DFT results

* Ni2CoCuIn2 [P3m1, no. 156], -3% equibiaxial strain in (0001): GGA-PBEsol V/N 12.9 A^3/atom
* K8NaLi3As4 [Imm2], on the lattice of K8NaLi3P4: HSE calculated bandgap energy 1.05 eV
* Mg2SnCdSe4 [C2/m, no. 12]: r²SCAN bulk modulus K 63 GPa
* FeCoNi2 [I4/mmm, no. 139], +2.4% equibiaxial strain in (001): PET-OMat-S (machine-learned potential) V/N 11.3 A^3/atom
* C28H18N2O2 [P21/c], at 1.5 GPa: rev-vdW-DF2 calculated direct band gap 0.292 eV; vs measured: C28H18N2O2 (P21/c): optical gap 1.7 eV (film, UV-vis absorption edge)
* ordered Mg0.2Cd0.8Se0.2Te0.8 [R3m, no. 160]: r²SCAN hole effective mass (harmonic mean over directions) 0.283 m_0
* CaEuFe4Si4 [Cmmm, no. 65], -2% equibiaxial strain in (010): HSE total magnetic moment per atom 1.82 μB/atom
* Pt16ZrBi [C2/m, no. 12]: GFN1-xTB (tight binding) bulk modulus K 166 GPa
* TiAg [R-3m, no. 166]: GGA-PBEsol bulk modulus K 123 GPa
* FeCo3 [P4/mmm, no. 123], in the unit cell of FeRu3: r²SCAN total magnetic moment per atom 1.38 μB/atom
* ordered AgIn0.25Ga0.25Al0.5S2 [Amm2, no. 38]: r²SCAN energy at which optical absorption first reaches 10 per micrometre 3.341 eV, R at 589 nm 19.70 %, real refractive index (589 nm) 2.593, optical constant k at λ = 589 nm 0.090, real refractive index (193 nm) 2.599, optical constant k at λ = 193 nm 1.531
* Fe7Mn3 [P3m1, no. 156]: GGA-PBEsol electronic density of states near the Fermi level (within about 0.2 eV) 1.202 states/eV per atom
* InGaAs2 [P-4m2], on the lattice of InGaSb2: SevenNet-l3i5 (machine-learned potential) bulk modulus K 18 GPa
* Sn6Pb2O [P-3m1]: r²SCAN electronic density of states near the Fermi level (within about 0.2 eV) 0.556 states/eV per atom
* CsSiH [P2_1/m, no. 11]: r²SCAN electron band mass 0.33 m_0
* AlGa4NAs4 [R3m, no. 160]: PET-MAD-S 1.6 (machine-learned potential) V/N 20.2 A^3/atom